Computed values

With LDA+U, we obtain for K2SrC2O6 (space group R-3m, rhombohedral) (on the lattice of K2CaC2O6) a calculated band gap of 4.09 eV.
As measured, unstrained Ca (Fm-3m) has a volume of 43.93 Å³/atom (298 K, diffraction). Calculations on fcc Ca (space group Fm-3m) (-3% uniaxial strain along [001]) with SevenNet-0 (machine-learned potential) yield a volume of 41.9 Å³/atom.
Experiment gives SiO2 (P42/mnm) an optical gap of 8.75 eV (single crystal, 290 K, optical absorption threshold). With GW (G0W0 from PBE), we obtain for stishovite (silicon(IV) oxide) a calculated smallest direct gap of 8.168 eV.
With rev-vdW-DF2, we obtain for Ge2SbGaTe5 (space group P3m1, trigonal) an energy of formation of -0.12 eV/atom.
Calculations on CoIr2NiAl4 (space group I4mm, tetragonal) with optB88-vdW yield a density of states within about 0.2 eV of the Fermi level of 0.376 states/eV per atom.
Calculations on MnSe2 (space group Pa-3) (+3% biaxial strain in the (001) plane) with HSE03 (remark: not the ground state) yield a calculated band gap of 0.00 eV.
With PET-OMat-S (machine-learned potential), we obtain for GaVCSi (space group P3m1, trigonal) a volume of 15.1 Å³/atom.
Calculations on GeSi2O6 (space group C222) (-1.6% biaxial strain in the (001) plane) with PBEsol yield an energy relative to the unstrained cell of 2.824 meV/atom and a mean in-plane stress, positive in tension of -1.844 GPa.
With r²SCAN, we obtain for In6GaP5As2 (space group I4mm, tetragonal) (+2.4% biaxial strain in the (001) plane) (remark: doubtful: the average over energy may be far from the value at the Fermi level itself, and can even change the other way) a density of states within about 0.4 eV of the Fermi level of 0.438 states/eV per atom.
Calculations on BaPbSn2O6 (space group P4/mmm) with SevenNet-0 (machine-learned potential) yield a bulk modulus of 143 GPa.
Calculations on PbHfMoO6 (space group F-43m, cubic) with PET-MAD-S 1.6 (machine-learned potential) yield a volume of 14.0 Å³/atom.
With r²SCAN, we obtain for ordered AlAs0.75Sb0.25 (space group R3m, rhombohedral) (at 2 GPa) a hole mass (harmonic mean over directions) of 0.281 m_e.
Experimentally, K0.5Bi0.5TiO3 (alloy, P4mm) has an optical gap of 3.01 eV (ceramic, direct, (αhν)^2 plot, UV-visible Tauc plot). Calculations on KBiTi2O6 (space group P4/mmm) with HSE03 yield a calculated smallest direct gap of 3.430 eV.
With r²SCAN, we obtain for Li2MnTa2O7 (space group Cmcm) a net moment of 0.00 μB/atom.
With PBE, we obtain for Co3Sn2S2 (space group R-3m) (+4.5% biaxial strain in the (10-10) plane, other dimensions held) a mean distance to the nearest neighbour of 2.344 Å, a shortest distance from Sn to its first shell of neighbours of 2.725 Å and a longest distance from Sn to its first shell of neighbours of 3.086 Å.
Calculations on SnGeSi2O8 (space group P2/m, monoclinic) with PBE yield a volume of 9.6 Å³/atom.